| Formula | Symmetry | System | Functional | Calculated band gap [eV] | experiment |
|---|---|---|---|---|---|
| Al4N3Cl3 | - | two-dimensional structure | HSE06@PBE | 4.39 | - |
| ordered AlAs0.5Sb0.5 | No. 156 | - | HSE06 hybrid DFT | 0.97 | - |
| AgAu2N | No. 123 | (001) biaxial strain, ε = -0.5% | GGA-PBE | 0.00 | - |
| ordered ZnS0.5Se0.5 | No. 115 | [100] axis strained uniaxially by -1.5% | PBE+D3(BJ) | 1.76 | - |
| CaMgPI | No. 160 | cell parameters taken from CaMgPBr | RPBE | 1.90 | - |
| Ba2HfTiO6 | No. 25 | - | GGA-PBEsol | 2.42 | BaHf0.5Ti0.5O3 (alloy, amorphous): optical gap 4.6 eV (film, spectroscopic ellipsometry) |
| ordered Zr0.5Ti0.5O2 | No. 166 | - | GGA-PBE | 1.54 | Zr0.5Ti0.5O2 (alloy, Pbcn): band gap 3.65 eV (diffuse reflectance at room temperature) |
| CsCdClI2 | No. 47 | +1% biaxial (010) strain at constant perpendicular cell length | HSE06@PBE | 2.51 | - |
| Fe7Co6Ni | No. 10 | +1% biaxial (001) strain at constant perpendicular cell length | r2SCAN meta-GGA | 0.00 | - |
| Sc2H3P3O9 | No. 176 | - | GGA-PBE | 4.66 | - |
| ordered Ge0.2Si0.8 | No. 160 | +2% [0001] uniaxial strain, lateral dimensions fixed | GFN1-xTB (tight binding) | 0.40 | Ge0.2Si0.8 (alloy, amorphous): optical gap 1.62 eV (film, hydrogenated (a-Si1-xGex:H), glow discharge) |
| PtPdTe4 | P21/c | - | HSE06 hybrid DFT | 0.00 | - |
| CoAgZn2 | No. 123 | (001) biaxial strain, ε = +0.5% | PW91 | 0.00 | - |
| BaSb2O6 | No. 162 | (11-20) biaxial strain, ε = -3.6% | DFT-LDA | 2.94 | - |
| MgGe3O4 | No. 107 | - | rev-vdW-DF2 | 1.82 | - |
| InAlO3 | P63/mmc | -1% uniaxial strain along [0001] | r2SCAN meta-GGA | 3.01 | - |
| HfZrGe2O8 | I-4 | +0.8% biaxial strain in the (001) plane | HSE06@PBE | 5.69 | - |
| rock-salt GeTe | Fm-3m | at 4 GPa | DFT-LDA | 0.00 | GeTe (R3m) at ambient pressure: optical gap 0.8 eV (crystalline, approximate absorption edge, probably Burstein-shifted above the true gap) |
| CoNiGeSi | Pmc21 | -2.25% biaxial strain in the (100) plane | DFT-LDA | 0.00 | - |
| ZrSiO4 | No. 187 | cell parameters taken from GeSiO4 | r2SCAN meta-GGA | 5.38 | unstrained ZrSiO4 (I41/amd): band gap 7.1 eV (estimate from synchrotron-excited luminescence spectra) |
| Zr2SSe3 | P-3m1 | P-3m1 order with 25% unlike pairs | rev-vdW-DF2 | 0.23 | - |
| SnGe13 | Cm | - | GGA-PBE | 0.00 | - |
| HfMoTiO6 | No. 156 | - | GGA-PBEsol | 0.29 | - |
| SrPbZr2O6 | No. 25 | - | HSE06@PBE | 4.73 | - |
| C3Si | No. 115 | (001) biaxial strain, ε = +2% | RPBE | 1.70 | - |
| ordered Hf0.5Ti0.5O2 | No. 119 | (001) biaxial strain, ε = +1.5% | PBE0 | 4.26 | Hf0.5Ti0.5O2 (orthorhombic, Pbcn): optical gap 3.42 eV (nanostructure, nanocrystalline sputtered film, allowed indirect transition, optical transmission) |
| wurtzite CdTe | - | - | GLLB-SC | 1.27 | CdTe (P63mc): band gap 1.47 eV (film, UV-Vis absorption) |
| SnPbO2 | No. 36 | - | HSE06@PBE | 2.24 | - |
| alpha-CsPbBr3 | - | - | AM05 | 1.76 | - |
| Nb2W2Mo | No. 12 | -3% biaxial (001) strain at constant perpendicular cell length | GGA-PBE | 0.00 | - |
| MgO | P4/mmm | - | HSE06 hybrid DFT | 3.32 | MgO (rocksalt, Fm-3m): band gap 7.67 eV (direct) |
| LiNbO3 | No. 12 | - | HSE06@PBE | 5.52 | LiNbO3 (R3c): optical gap 3.72 eV (single crystal, nominally pure, congruent composition (Li-deficient), optical transmission edge) |